DFT results

Crystal	Symmetry	Case	Method	Remark	Result	experiment
Li2InGaS4	I-4, #82	-	hybrid DFT (HSE06)	-	formation energy -1.12 eV per atom	-
MoAlB4	P6/mmm, #191	-2.4% [1-100] uniaxial strain	PET-OMat-S (machine-learned potential)	without LO-TO splitting	ω_max(Γ) 1000 1/cm	-
MoCo2B2	I4/mmm	-	PET-OMat-S (machine-learned potential)	-	shear modulus (VRH average) 153.9 GPa; E_VRH 390.4 GPa; elastic stiffness constant C11 410.8 GPa; elastic stiffness constant C12 226.6 GPa; elastic stiffness constant C13 182.3 GPa; elastic stiffness constant C33 525.2 GPa	-
Al2AsBi	R3m, #160	-	DFT (r2SCAN)	-	formation energy -0.24 eV per atom	-
SrAgSb	P63/mmc, #194	-	DFT (r2SCAN)	without LO-TO splitting	ω_max(Γ) 156 1/cm	-
Ga4P3As	P3m1, #156	(11-20) biaxial strain, ε = +0.5%	HISS	-	calculated E_g 2.14 eV	GaP0.75As0.25 (alloy, F-43m): band gap 2.12 eV (300 K, indirect, single-crystal epitaxial film, optical measurement)
trilithium niobate	I4/mmm, #139	(110) biaxial strain, ε = +0.75%	DFT-PBEsol	doubtful	mean electronic dielectric constant ε_∞ 4.910; directionally averaged long-wavelength refractive index 2.216	-
Cu2In3	P-3m1	on the lattice of Ni2In3	DFT (r2SCAN)	without LO-TO splitting	ω_max(Γ) 211 1/cm	-
MgCa2S3	Immm, #71	-	hybrid DFT (HSE06)	-	calculated smallest valence-to-conduction band gap at the same k-point 4.281 eV; harmonic mean of the directional hole effective masses 0.536 m0	-
zinc-blende magnesium telluride	-	-	QSGW	-	calculated smallest valence-to-conduction band gap at the same k-point 4.337 eV	band gap 3.4 eV (zincblende, direct, low temperature)
IrRu	Pmmn, #59	-	BEEF-vdW	-	average DOS within approximately ±0.2 eV of the Fermi level 0.978 states/eV per atom	-
Sn5Te	C2/m, #12	-	DFT-PBEsol	-	bulk modulus K 55 GPa	-
AgGaSi5	P4/mmm, #123	using the AgGaAl5 cell parameters	hybrid DFT (HSE06)	-	average DOS within approximately ±0.2 eV of the Fermi level 0.342 states/eV per atom	-
LaIrAs	I41md, #109	(100)-plane biaxial strain: +2%, cell clamped out of plane	vdW-DF-C09	-	average DOS within approximately ±0.2 eV of the Fermi level 0.593 states/eV per atom	-
NaBeP	P63/mmc	-	DFT (r2SCAN)	-	D_calc 2.053 g/cm3; ⟨d_NN⟩ 2.428 Å; a-axis lattice constant 3.676 Å; c-axis length 8.707 Å; mean distance between the phosphorus site and the 3 closest atoms 2.122 Å	-
HfTa2WO10	P4mm	+5.4% shear strain between [110] and [001]	WC	-	calculated E_g 1.94 eV	-
YAsTe	P4/nmm, #129	at a pressure of 1.5 GPa	hybrid DFT (HSE06)	without LO-TO splitting	ω_max(Γ) 191 1/cm	-
Mg3ZnSeTe3	Cm, #8	-	DFT-PBEsol	-	ε_s 8.8	-
iridium monoboride	P4/nmm, #129	-	TM	-	volume 10.5 Å3/atom	-
MgCd2HgSe4	I-42m	-2.4% biaxial strain in the (001) plane	hybrid DFT (HSE06)	without LO-TO splitting	ω_max(Γ) 292 1/cm	-
RhNi2Co3	P4/mmm, #123	-	DFT (r2SCAN)	-	volume 11.4 Å3/atom	-
V2TiSiC4	P3m1, #156	+1.5% [0001] uniaxial strain	MS-PBEl	-	average DOS within approximately ±0.2 eV of the Fermi level 0.466 states/eV per atom; ΔE vs. the undeformed cell 2.028 meV atom⁻¹; σ (uniaxial, tension positive) 3.625 GPa	-
hafnium germanate	Cmmm, #65	(001) biaxial strain, ε = +2%	DFT-PBEsol	-	lowest q = 0 optical phonon frequency ν_opt (minus sign if imaginary) 142.8 1/cm	-
carbon dioxide	Pnma, #62	-	r2SCAN+D3(BJ)-ATM	-	volume 14.1 Å3/atom	CO2 (Pa-3): volume 14.82 Å³/atom (150 K, diffraction)